Cr2N (P42/mnm) | r²SCAN | theoretical density 6.777 g cm⁻³ | average nearest-neighbor distance 1.882 angstrom | a-axis lattice constant 4.592 angstrom | c-axis length 2.742 angstrom | average distance from the Cr site to its 3 nearest neighbors 1.917 angstrom [measured: Cr2N (hexagonal, P-31m): density = 6.51 g/cm³ (theoretical)]
ordered Hg₀.₅Zn₀.₅Se (Pmc2₁) | HSE | theoretical density 6.727 g cm⁻³ | average nearest-neighbor distance 2.521 angstrom | a-axis lattice constant 4.173 angstrom | unit cell dimension b 7.283 angstrom | c-axis length 6.886 angstrom | average distance from the Hg site to its 4 nearest neighbors 2.666 angstrom
RbN3 (R-3m) | GGA-PBEsol | theoretical density 2.293 g cm⁻³ | average nearest-neighbor distance 1.635 angstrom | a-axis lattice constant 4.403 angstrom | c-axis length 16.50 angstrom | average distance from the Rb site to its 6 nearest neighbors 2.985 angstrom [measured: RbN3 (I4/mcm): density = 2.79 g/cm³]
Sr2Cr3As2O2 (I4/mmm), spins alternating (100) planes | GGA-PBEsol | theoretical density 5.880 g cm⁻³ | average nearest-neighbor distance 2.329 angstrom
ordered Ca₀.₅Ba₀.₅TiO₃ (P4mm) | r²SCAN | theoretical density 5.019 g cm⁻³ | a-axis lattice constant 3.912 angstrom | average distance from the Ba site to its 8 nearest neighbors 2.779 angstrom
F₆GeIr (P3) | r²SCAN | theoretical density 6.107 g cm⁻³ | average nearest-neighbor distance 1.918 angstrom | a-axis lattice constant 4.992 angstrom | c-axis length 14.32 angstrom
BiTe (Fm-3m) | GGA-PBEsol | theoretical density 8.580 g cm⁻³ | average nearest-neighbor distance 3.194 angstrom | a-axis lattice constant 6.387 angstrom | average distance from the Bi site to its 6 nearest neighbors 3.194 angstrom [measured: a = 6.47 Å (halite, 298 K); BiTe (tsumoite, P-3m1): density = 8.16 g/cm³ (measured specific gravity)]
Ga₃O₇P (R3m) | r²SCAN | theoretical density 4.789 g cm⁻³ | average nearest-neighbor distance 1.712 angstrom | a-axis lattice constant 7.917 angstrom | c-axis length 6.748 angstrom | average distance from the Ga site to its 5 nearest neighbors 1.936 angstrom [measured: density = 4.843 g/cm³ (trigonal, calculated from X-ray cell), a = 7.885, c = 6.727 Å (293 K, diffraction)]
Ag₂CdSSnTe₃ (P1) | HSE | theoretical density 5.664 g cm⁻³ | average nearest-neighbor distance 2.617 angstrom
C₄H₇BrAtNS₂ (Cc) | HSE | theoretical density 2.534 g cm⁻³ | average nearest-neighbor distance 1.401 angstrom | a-axis lattice constant 17.01 angstrom | unit cell dimension b 6.029 angstrom | c-axis length 13.50 angstrom | ∠(a, c) of the conventional cell 126.8 deg
LuAlO₃ (lutetium aluminum oxide) (R3m) | HSE | theoretical density 8.277 g cm⁻³ | average nearest-neighbor distance 1.921 angstrom | a-axis lattice constant 5.176 angstrom | c-axis length 6.484 angstrom | average distance from the Lu site to its 3 nearest neighbors 2.325 angstrom [measured: LuAlO3 (perovskite, Pnma): density = 8.34 g/cm³ (single crystal)]
KYIn₂Cl₆ (potassium yttrium indium chloride) (R3), R3 order with 70% unlike pairs | r²SCAN | theoretical density 2.952 g cm⁻³ | average nearest-neighbor distance 2.780 angstrom | a-axis lattice constant 7.873 angstrom | c-axis length 35.86 angstrom
Ge2S5 (C2/m) | HSE | theoretical density 2.924 g cm⁻³ | average nearest-neighbor distance 2.237 angstrom | a-axis lattice constant 13.23 angstrom | unit cell dimension b 3.491 angstrom | c-axis length 8.611 angstrom | ∠(a, c) of the conventional cell 119.3 deg
As₅In₆P (R3) | HSE | theoretical density 5.423 g cm⁻³ | average nearest-neighbor distance 2.607 angstrom | a-axis lattice constant 7.418 angstrom | c-axis length 21.10 angstrom | average distance from the In site to its 4 nearest neighbors 2.628 angstrom
IrSnTe₄ (iridium tin telluride) (P2/m) | r2SCAN+D3(BJ) | theoretical density 8.373 g cm⁻³ | average nearest-neighbor distance 2.712 angstrom | a-axis lattice constant 5.509 angstrom | unit cell dimension b 4.079 angstrom | c-axis length 7.252 angstrom | ∠(a, c) of the conventional cell 91.79 deg
Ba₃ZrHf₂O₉ (barium zirconium hafnium oxide) (P4/mmm), at 3 GPa | r²SCAN | theoretical density 7.752 g cm⁻³ | average nearest-neighbor distance 2.244 angstrom | average distance from the Hf site to its 6 nearest neighbors 2.073 angstrom
YTe (yttrium telluride) (P6₃/mmc) | r²SCAN | theoretical density 6.117 g cm⁻³ | average nearest-neighbor distance 3.061 angstrom | a-axis lattice constant 4.292 angstrom | c-axis length 14.73 angstrom | average distance from the Y site to its 6 nearest neighbors 3.088 angstrom
intermetallic CrNiAl₂ (P4/mmm) | r²SCAN | theoretical density 5.360 g cm⁻³ | average nearest-neighbor distance 2.526 angstrom | a-axis lattice constant 2.934 angstrom | c-axis length 5.927 angstrom | average distance from the Cr site to its 8 nearest neighbors 2.598 angstrom
P₄Se₃ (R-3m) | r2SCAN+D3(BJ) | theoretical density 4.327 g cm⁻³ | average nearest-neighbor distance 2.464 angstrom | a-axis lattice constant 3.535 angstrom | c-axis length 76.77 angstrom | mean first-shell distance at the P site 2.485 angstrom
CaCuAl4Ge2 (R-3m) | r²SCAN | theoretical density 3.850 g cm⁻³ | average nearest-neighbor distance 2.569 angstrom | a-axis lattice constant 4.108 angstrom | c-axis length 31.59 angstrom | average distance from the Cu site to its 8 nearest neighbors 2.495 angstrom
ordered Sr₀.₅Ca₀.₅ZrO₃ (P4/mmm) | r²SCAN | theoretical density 4.779 g cm⁻³ | average nearest-neighbor distance 2.231 angstrom | a-axis lattice constant 4.133 angstrom | c-axis length 8.264 angstrom | average distance from the Zr site to its 6 nearest neighbors 2.066 angstrom
Co4As4Te3Se (R3) | HSE | theoretical density 8.049 g cm⁻³ | average nearest-neighbor distance 2.425 angstrom | a-axis lattice constant 8.338 angstrom | c-axis length 10.25 angstrom | average distance from the Co site to its 6 nearest neighbors 2.450 angstrom
Au₃BiNa₂PRb (R3m) | HSE | theoretical density 7.502 g cm⁻³ | average nearest-neighbor distance 2.800 angstrom | a-axis lattice constant 5.989 angstrom | c-axis length 20.57 angstrom
BN₂Sc (P2₁/m) | r2SCAN+D3(BJ) | theoretical density 3.535 g cm⁻³ | average nearest-neighbor distance 1.695 angstrom | a-axis lattice constant 5.270 angstrom | unit cell dimension b 2.646 angstrom | c-axis length 5.667 angstrom | ∠(a, c) of the conventional cell 94.95 deg
beta1-F₆K₂U | GGA-PBEsol | theoretical density 5.229 g cm⁻³ | average nearest-neighbor distance 2.367 angstrom | a-axis lattice constant 6.545 angstrom | c-axis length 3.683 angstrom | average distance from the K site to its 6 nearest neighbors 2.714 angstrom [measured: density = 5.123 g/cm³ (β1, single crystal, calculated from X-ray cell, X-ray diffraction), a = 6.54, c = 3.78 Å (β1)]
intermetallic ZnZrPd₂ (P6₃/mmc) | r²SCAN | theoretical density 9.056 g cm⁻³ | average nearest-neighbor distance 2.644 angstrom | a-axis lattice constant 4.279 angstrom | c-axis length 8.544 angstrom | average distance from the Zn site to its 6 nearest neighbors 2.582 angstrom
PbHfN₂ (lead hafnium nitride) (P4/nmm) | HSE | theoretical density 10.77 g cm⁻³ | average nearest-neighbor distance 2.112 angstrom | a-axis lattice constant 4.013 angstrom | c-axis length 7.922 angstrom | average distance from the Pb site to its 5 nearest neighbors 2.721 angstrom
Hf2CrMoN2 (Amm2) | r²SCAN | theoretical density 11.03 g cm⁻³ | average nearest-neighbor distance 2.068 angstrom | a-axis lattice constant 3.117 angstrom | unit cell dimension b 7.472 angstrom | c-axis length 6.890 angstrom | average distance from the Cr site to its 3 nearest neighbors 2.004 angstrom
Ge₅Pb₃Se₂Te₆ (Cm) | GGA-PBEsol | theoretical density 7.167 g cm⁻³ | average nearest-neighbor distance 2.855 angstrom | a-axis lattice constant 7.460 angstrom | unit cell dimension b 4.237 angstrom | c-axis length 28.06 angstrom | ∠(a, c) of the conventional cell 94.49 deg
Sc4Ni (I4/m) | r²SCAN | theoretical density 3.735 g cm⁻³ | average nearest-neighbor distance 2.727 angstrom | a-axis lattice constant 8.046 angstrom | c-axis length 3.276 angstrom | average distance from the Ni site to its 8 nearest neighbors 2.727 angstrom
LaCo4Si (Cmmm) | GGA-PBEsol | theoretical density 8.149 g cm⁻³ | average nearest-neighbor distance 2.463 angstrom | a-axis lattice constant 5.054 angstrom | unit cell dimension b 8.214 angstrom | c-axis length 3.954 angstrom | mean first-shell distance at the Co site 2.560 angstrom
fcc Sn | GGA-PBEsol (remark: doubtful: the k-mesh, or the interpolation on it, may be too coarse) | theoretical density 7.459 g cm⁻³ | average nearest-neighbor distance 3.343 angstrom | a-axis lattice constant 4.728 angstrom | minimum distance from Sn to any other atom 3.343 angstrom [measured: Sn (white tin, I41/amd): density = 7.29 g/cm³ (288 K)]